Calculated properties

We ran r2SCAN+SOC on Si_{Ge} in CuGe2PtSr [#119] (sublattice concentration 1/10) and found that its density of states within about 0.4 eV of the Fermi level is 0.436 states/eV per atom.
We ran DFT-PBEsol on neutral C_{i} in Ca3CuPt3 [#63] (pure-element reservoirs, 42-atom supercell) and found that its defect formation energy is 2.0 eV.
When CrW8 [#139] is calculated with PET-OMat-S (machine-learned potential), the shear modulus (Hill average) is 134.3 GPa, the Young's modulus (Hill average) is 348.2 GPa, the elastic constant C11 is 472.2 GPa, the elastic constant C12 is 191.9 GPa, the elastic constant C13 is 191.1 GPa and the elastic constant C33 is 473.6 GPa.
When neutral N_{i} in Nb2P4TaW [#25] (periodic cell with 32 atoms) is calculated with DFT-HSE06 (remark: doubtful: the average over energy may be far from the value at the Fermi level itself, and can even change the other way), the density of states within about 0.4 eV of the Fermi level is 0.266 states/eV per atom.
When the O2V (100) surface [#87] (15.0-Å-thick slab) is calculated with DFT (LDA), the work function is 5.8 eV. As measured, O2V (P21/c) has a work function of 4.81 eV.
When AsCaPt [#187] is calculated with DFT-r2SCAN, the lattice constant a is 4.201 Å and the lattice constant c is 12.66 Å.
When the Al3IrLa (100) surface [#107] (10.7-Å-thick slab) is calculated with DFT-HSE06 (remark: doubtful: it includes the strain energy of another functional's geometry), the surface energy is 1.4 J/m².
We ran r2SCAN+D3(BJ)-ATM+SOC on Al substituting for Sn (next to 6 S) in Sn5S6Se4 [Cm] (1 in 10) and found that its computed widest gap near the Fermi level is 1.062 eV and its computed gap between filled and empty levels is 0.000 eV. Experiment gives undoped SnS1.2Se0.8 (alloy, P-3m1) a band gap of 1.71 eV (300 K, piezoreflectance).